Simulation summary

[DFT (r2SCAN)] Cd3Zn4S3Te4 (R3m), Se substituting for S (site 2 of 3), 1 in 9: calculated widest gap near the Fermi level = 0.363 eV, calculated gap between filled and empty levels = 0.363 eV
[DFT (r2SCAN)] BaCaMnTe₃ (Cmcm), Bi_Te defect (6-fold site), 1 in 18 (remark: not the ground state): calculated widest gap near the Fermi level = 0.669 eV, calculated gap between filled and empty levels = 0.000 eV
[vdW-DF-cx] Li₃TaO₄ (trilithium tantalate) (P2/c), P_O defect (5-fold site), 1 in 16 (remark: doubtful): calculated widest gap near the Fermi level = 2.110 eV; vs lab value: undoped Li3TaO4 (alloy, Fm-3m): band gap = 4.65 eV
[DFT (r2SCAN)] LiNbO3-type zinc tin trioxide (R3c), Re_Zn defect, 1 in 8: calculated widest gap near the Fermi level = 1.377 eV, calculated gap between filled and empty levels = 0.658 eV; vs lab value: undoped ZnSnO3 (R3c): band gap = 3.4 eV
[hybrid DFT (HSE06)] CuZn₂P₂O₈ (P1̄), Mg_Zn defect, 1 in 4 (remark: doubtful): calculated widest gap near the Fermi level = 3.983 eV
[DFT (PBEsol)] KGeH₃ (germylpotassium) (Pmn2₁), neutral v_H defect (site 2 of 2), 40-atom cell: calculated widest gap near the Fermi level = 1.105 eV, calculated gap between filled and empty levels = 0.749 eV
[CAM-B3LYP] Mn₃ZnF₈ (C222), neutral v_F defect (site 3 of 3), 36-atom cell (remark: not the ground state): calculated widest gap near the Fermi level = 4.795 eV, calculated gap between filled and empty levels = 4.795 eV, net spin moment of the cell = 44 μB, largest spin moment on one atom = 4.482 μB
[hybrid DFT (HSE06)] kyanite (Al₂SiO₅), Ir_Si defect (site 2 of 2), 1 in 4: calculated widest gap near the Fermi level = 2.473 eV, calculated gap between filled and empty levels = 2.473 eV, net spin moment of the cell = 1 μB, largest spin moment on one atom = 0.482 μB; vs lab value: undoped Al2SiO5 (kyanite, P-1): band gap = 9.4 eV (300 K, normal-incidence specular reflectance)
[PBEsol+D3] Engel's salt (KMgH₉C₂O₁₀): calculated widest gap near the Fermi level = 5.265 eV, calculated gap between filled and empty levels = 5.265 eV
[DFT (PBEsol)] CdGaAsS (R3m), Cl_S defect, 1 in 13: calculated widest gap near the Fermi level = 0.448 eV, calculated gap between filled and empty levels = 0.000 eV
[DD-r²SCANH] ScAuO3 (Cmmm), neutral Li interstitial, 30-atom cell: calculated widest gap near the Fermi level = 2.238 eV, calculated gap between filled and empty levels = 2.238 eV, net spin moment of the cell = 1 μB, largest spin moment on one atom = 0.541 μB
[evGW@r²SCAN] Rb2ZrBr6 (rubidium zirconium bromide) (I4/m), substitutional K on the Rb site, 1 in every 8 substituted: calculated widest gap near the Fermi level = 5.901 eV, calculated gap between filled and empty levels = 5.901 eV
[HSE06+D3(BJ)] MgPt₃O₈ (R3̄m), neutral Cuᵢ defect, 48-atom cell (remark: doubtful: the cells may be in different spin or electronic states, so their differences needn't come from the stated change): calculated widest gap near the Fermi level = 1.394 eV
[evGW0@r²SCAN] CaN₆ (Fddd): calculated widest gap near the Fermi level = 6.902 eV, calculated gap between filled and empty levels = 6.902 eV
[B3LYP] TiSiO₄ (titanium orthosilicate) (F4̄3m), neutral Hᵢ defect, 24-atom cell: calculated widest gap near the Fermi level = 5.868 eV, calculated gap between filled and empty levels = 5.868 eV, net spin moment of the cell = 1 μB, largest spin moment on one atom = 0.927 μB
[B1WC] HgZn₅S₅Se (P3m1): calculated widest gap near the Fermi level = 1.954 eV, calculated gap between filled and empty levels = 1.954 eV
[HLE16] AlSiP3 (Pnma): calculated widest gap near the Fermi level = 0.931 eV, calculated gap between filled and empty levels = 0.931 eV
[DFT (r2SCAN)] YNbO₄ (yttrium orthoniobate) (P2/c), Ta_Nb defect, 1 in 4: calculated widest gap near the Fermi level = 3.958 eV, calculated gap between filled and empty levels = 3.958 eV; vs lab value: undoped YNbO4 (C2/c): band gap = 4.1 eV
[DD-RSH-CAM] anatase titania (I4₁/amd), Rh_Ti defect, 1 in 10 (remark: doubtful: the run may have ended in a false, metastable or unconverged electronic or spin state): calculated widest gap near the Fermi level = 2.726 eV, calculated gap between filled and empty levels = 0.000 eV, net spin moment of the cell = 1 μB, largest spin moment on one atom = 0.554 μB; vs lab value: undoped TiO2 (anatase, I41/amd): band gap = 3.2 eV
[hybrid DFT (HSE06)] RbMgAuTe₂ (C2/m), neutral v_Mg defect, 30-atom cell (remark: doubtful): calculated widest gap near the Fermi level = 1.548 eV
[hybrid DFT (HSE06)] ordered In₀.₅Al₀.₅S (Pnma), Pb_In defect, 25% Pb: calculated widest gap near the Fermi level = 0.437 eV, calculated gap between filled and empty levels = 0.000 eV
[hybrid DFT (HSE06)] Li3VF6 (C2/c): calculated widest gap near the Fermi level = 3.639 eV, calculated gap between filled and empty levels = 3.639 eV, largest spin moment on one atom = 1.645 μB
[DFT (LDA)] Rb₂ZnPo₂ (Ibam), neutral v_Rb defect, 30-atom cell: calculated widest gap near the Fermi level = 1.084 eV, calculated gap between filled and empty levels = 0.000 eV
[hybrid DFT (HSE06)] Ga₄Al₂P₃Sb₃ (Cm), In_Al defect (next to 2 P and 2 Sb), 1 in 6: calculated widest gap near the Fermi level = 1.141 eV, calculated gap between filled and empty levels = 1.141 eV
[hybrid DFT (HSE06)] In₃Ga₄P₃As₄ (Cm), Si_P defect (site 2 of 3), 1 in 9 (remark: doubtful): calculated widest gap near the Fermi level = 0.636 eV
[r²SCAN+SOC] SnGe₂Si₄ (Cm): calculated widest gap near the Fermi level = 0.233 eV, calculated gap between filled and empty levels = 0.233 eV
[HISS] Cs₂NaIrCl₆ (P3̄m1), O_Cl defect, 1 in 18: calculated widest gap near the Fermi level = 3.193 eV, calculated gap between filled and empty levels = 3.193 eV, net spin moment of the cell = 1 μB, largest spin moment on one atom = 0.615 μB
[BEEF-vdW] Cu2CdSiS2Te2 (C2): calculated widest gap near the Fermi level = 0.712 eV, calculated gap between filled and empty levels = 0.712 eV
[DFT (r2SCAN)] InGa4AlP6 (Pmm2), neutral Ga vacancy (site 2 of 4), 24-atom cell: calculated widest gap near the Fermi level = 1.412 eV, calculated gap between filled and empty levels = 0.000 eV
[hybrid DFT (HSE06)] wurtzite InP (P63mc), Te substituting for In, 1 in 24: calculated widest gap near the Fermi level = 0.816 eV, calculated gap between filled and empty levels = 0.816 eV, net spin moment of the cell = 1 μB, largest spin moment on one atom = 0.278 μB; vs lab value: InP (P63mc): band gap = 1.42 eV (nanostructure, 300 K, photoluminescence)
[hybrid DFT (HSE06)] In4AlP2As3 (Imm2): calculated widest gap near the Fermi level = 1.093 eV, calculated gap between filled and empty levels = 1.093 eV
[MS0] Rb2ThAg2Se4 (C2/m), Sb substituting for Se (4-fold site), 8.33% Sb (remark: doubtful: the moment doesn't fit the electron count, so bands are partly filled on this k-mesh): calculated widest gap near the Fermi level = 0.903 eV, calculated gap between filled and empty levels = 0.000 eV